First-principles data

According to vdW-DF, N$_2$OSi$_2$ (#36) has a volume per atom of 12.2 Å³/atom. Experiment gives it a volume of 11.81 Å³/atom (diffraction).
According to PET-MAD-S 1.6+D3(BJ) (machine-learned potential), cristobalite-type AsBO$_4$ (+2% (110) biaxial strain) has a volume per atom of 11.6 Å³/atom. Measurements on unstrained AsBO4 (I-4) find a volume of 11.26 Å³/atom (diffraction).